CrB-type ScGa: theory against experiment

Volume: calculated: DFT (PBEsol) 19.38 Å³/atom; HSE06 hybrid DFT 20.11 Å³/atom; revTPSS 19.54 Å³/atom; r2SCAN meta-GGA 19.91 Å³/atom; PET-OMat-S (machine-learned potential) 20.2 Å³/atom; PET-MAD-S 1.6 (machine-learned potential) 20.04 Å³/atom; r2SCAN+rVV10 19.72 Å³/atom; DFT (PBE) 20.19 Å³/atom; DFT-LDA 18.69 Å³/atom; r2SCAN+SOC 19.91 Å³/atom | measured: 19.98 Å³/atom (diffraction)